Simulation summary

crystal; space group; system; theory; remark; result; experimental value
Zn3S2Te; P3m1; -; LDA; -; softest optical mode frequency at q = 0 (negative if unstable) 40.29 1/cm; -
TiCoCuAl intermetallic; P4mm, No. 99; -; GGA-PBE; -; volume 13.2 Å³/atom; -
α-cristobalite SiO2; P41212; at 6 GPa; r²SCAN+rVV10; -; volume 11.2 Å³/atom; SiO2 (P41212) at ambient pressure: volume 14.40 Å³/atom (338 K, diffraction)
wurtzite GaN; P63mc; +2.4% biaxial strain in the (0001) plane; SevenNet-0 (machine-learned potential); -; volume 12.1 Å³/atom; unstrained GaN (P63mc): volume 11.52 Å³/atom (diffraction)
RbO₄I; F4̄3m, No. 216; at 3 GPa; GGA-PBEsol; -; theoretical lowest direct bandgap 1.706 eV; -
M-YTaO4; C2/c; -; LDA; doubtful: it includes the strain energy of another functional's geometry; relative energy vs. the P4̄m2 polymorph -186.1 meV atom⁻¹; -
Bi₂SeTe₂; -; isolated sheet, +2% uniaxial strain in its plane, at right angles to a shortest lattice vector; GGA-PBE; -; average electron effective mass 0.10 m₀; -
Ga₂AlP₃ (gallium aluminum phosphide); I4̄m2, No. 119; on the lattice of Ga2AlAs3; rSCAN; -; average electron effective mass 0.12 m₀; -
TaWMoP₃ (tantalum tungsten molybdenum phosphide); Amm2, No. 38; +1.2% uniaxial strain along [100]; PET-MAD-S 1.6 (machine-learned potential); -; "energy difference ΔE with respect to the unstrained lattice 2.249 meV atom⁻¹; stress along the uniaxial loading direction (positive for tension) 4.176 GPa"; -
HoIr₂Sn₂ intermetallic; I4/mmm, No. 139; -; GGA-PBEsol; -; ΔEf -0.40 eV/atom; -
NiCoAl intermetallic; F4̄3m, No. 216; -; MACE-MPA-0 (machine-learned potential); -; ΔEf 0.05 eV/atom; -
L11 CuNi; -; at 4 GPa; MEAM (force field); -; volume 11.1 Å³/atom; -
Sn4S5Se3; Cm; Cm order with 50% unlike pairs; MACE-MPA-0 (machine-learned potential); doubtful: it includes the strain energy of another functional's geometry; ΔEf -0.36 eV/atom; -
Hf₂CSi; Pmmn, No. 59; -; PET-OMAD-S (machine-learned potential); -; ΔEf -0.71 eV/atom; -
tetragonal perovskite NbKO₃; -; -; SCAN; -; volume 13.2 Å³/atom; volume 12.98 Å³/atom (diffraction)
spherocobaltite (CoCO₃); -; -; LAK; -; maximum site-projected spin moment 2.707 Bohr magnetons; -